DFT results

(010) TaWO4 surface (#65), 3.6 Å thick by GGA-PBE → computed E_gap 0.0 eV
aluminium antimonide (AlSb), (110) facet, 6.6 Å thick by r²SCAN → surface energy γ 0.7 J/m2
gallium monophosphide (GaP), (110) facet, 9.6 Å thick by LDA → E_vac − E_VBM 5.5 eV; vs experiment: ionisation energy 6.01 eV ((110) face)
Ge4BiSb3Se10 (#6) by GGA-PBEsol → average distance from Sb to its 6 nearest neighbors 2.859 Å, average distance from Bi to its 6 nearest neighbors 2.917 Å
Hf7TiC4N4 (Pmm2), Mo substituting for Hf (site 5 of 5), 1 in 14 by WC → near-Fermi-level density of states (DOS, window half-width ≈ 0.4 eV) 0.256 states/eV per atom
Li2TaNbO6 (#146) by GGA-PBE → compression modulus 111 GPa
Hf3ZrC2N2 (#6), neutral vacancy on the nitrogen sublattice (V_N) (next to 5 Hf and 1 Zr), 32-atom host supercell, chemical potentials taken from the elemental phases by GGA-PBEsol → E_form 3.5 eV
BaPbTi2O6 (I4mm), N substituting for O (next to 2 Ti), 1 in 24 by r²SCAN → total spin moment ms of the cell 1 μB, maximum site-projected spin moment 0.589 μB
InGa3S4, freestanding sheet by GGA-PBE → computed E_gap 2.3 eV
GeSi3O8 (#81) by HSE06@PBE → computed largest Eg near the Fermi energy 7.108 eV, computed electronic gap between occupied and empty levels 7.108 eV
(110) MnCoPdNi surface (#25), 8.5 Å thick by GGA-PBEsol → surface energy γ 2.0 J/m2
Al2InGa3N6 (#157) by PET-MAD-S 1.6 (machine-learned potential) → elastic stiffness constant C44 93.25 GPa, highest zone-center phonon frequency of the computed cell 748.4 cm-1, VRH Poisson's ratio 0.260, Vickers hardness predicted by an empirical model 16.07 GPa, aggregate compressional wave velocity VP 7.727 km/s, shear sound speed (polycrystalline) 4.401 km/s
(100) GaAl4Sb5 surface (#44), 4.4 Å thick by vdW-DF2 (remark: doubtful: it includes the strain energy of another functional's geometry) → surface energy γ 0.4 J/m2
CoCuAl, (100) film, about 7 Å thick, with Sn for the outermost Al by GGA-PBE (remark: doubtful) → magnetic moment 0.1 μ_B/atom
TiW2 (P-3m1) by PET-MAD-S 1.6 (machine-learned potential) → volume per atom 16 Å³ per atom
vacancy-ordered double perovskite Rb2HfCl6 (Fm-3m) by GGA-PBE → a-axis lattice constant 10.45 Å, density 3.271 g/cm3, mean nearest-neighbour (NN) spacing 2.742 Å, average distance from Rb to its 12 nearest neighbors 3.698 Å
aluminum(III) oxide (Al2O3) (#160), (11-20) facet, 9.1 Å thick by HSE06@PBE → computed E_gap 5.2 eV; vs experiment: bulk Al2O3 (phase not stated): band gap 8.7 eV (approximate value)
Hg2Al3InTe8 (C2) by GGA-PBEsol → hole conductivity effective mass (directional harmonic mean) 0.207 m_0, HgAl2Te4–HgIn2Te4 mixing energy (I-4 endmembers as reference) 2.933 meV/atom
(11-20) Li2Ag2Cl3Br surface (#160), 5.7 Å thick by GGA-PBEsol → computed minimum vertical band gap 2.573 eV
HfSSe (#156), freestanding sheet, 1-layer slab by PBE+D3(BJ) → conduction band minimum below the vacuum level 5.0 eV
(001) YInN2 surface (#141), 9.4 Å thick by GGA-PBE → vacuum work function 3.9 eV
Ni6SiSe2 (I4mm), (100) surface, 3.5 Å film by GGA-PBEsol → vacuum work function 4.7 eV
Ta2Co (I4/mcm), (101) surface, 5.8 Å film by r²SCAN (remark: doubtful: it includes the strain energy of another functional's geometry) → surface energy γ 3.0 J/m2
Pb5Se4Te (#12) by optB86b-vdW (remark: doubtful) → electron effective mass 0.12 m_0